First-principles data

Formula & Symmetry & System & Theory & Remark & Result & experiment \\
\hline
ordered Sn$_{1.5}$Si$_{3.5}$C & P3m1 & at 6 GPa & PBEsol & - & electronic DOS in a window of about ±0.4 eV centered on the Fermi energy 0.244 states/eV per atom & - \\
Mn3FeNi12 & P4/mmm & +4.5% biaxial strain in the (001) plane, other dimensions held & RPBE & - & electronic DOS in a window of about ±0.4 eV centered on the Fermi energy 0.891 states/eV per atom; spin polarisation in the vicinity of the Fermi level -17.59 %; max. atomic spin moment m$_{s}$ 3.428 μB & - \\
VSi$_{5}$C$_{6}$ & P$\bar{4}$m2 & at 5 GPa & revTPSS & - & electronic DOS in a window of about ±0.4 eV centered on the Fermi energy 0.171 states/eV per atom & - \\
PtMn & P4/mmm & +3% shear strain between [100] and [001] & PBEsol & - & electronic DOS in a window of about ±0.4 eV centered on the Fermi energy 0.525 states/eV per atom; max. atomic spin moment m$_{s}$ 3.545 μB & unstrained PtMn (P4/mmm): ordered moment 4.3 μB (powder, for Mn, 295 K, neutron diffraction) \\
Mn$_{9}$InGa$_{2}$ & P$\bar{6}$2m & -1% biaxial strain in the (0001) plane & SCAN & doubtful & electronic DOS in a window of about ±0.4 eV centered on the Fermi energy 0.794 states/eV per atom; spin polarisation in the vicinity of the Fermi level -12.75 %; max. atomic spin moment m$_{s}$ 2.737 μB & - \\
Hf2TiN3 & C2/m & C2/m order & WC & - & electronic DOS in a window of about ±0.4 eV centered on the Fermi energy 0.362 states/eV per atom & - \\
Ni$_{10}$Zn$_{3}$Si$_{3}$ & Amm2 & +0.75% biaxial strain in the (010) plane & PBEsol & - & electronic DOS in a window of about ±0.4 eV centered on the Fermi energy 0.518 states/eV per atom; E$_{strained}$ − E$_{unstrained}$ 0.502 meV/atom; half-trace of the in-plane stress tensor (compression negative) 1.007 GPa & - \\
W2GeSiO8 & P3m1 & on the lattice of Hf2GeSiO8 & PW91 & doubtful & electronic DOS in a window of about ±0.4 eV centered on the Fermi energy 0.320 states/eV per atom & - \\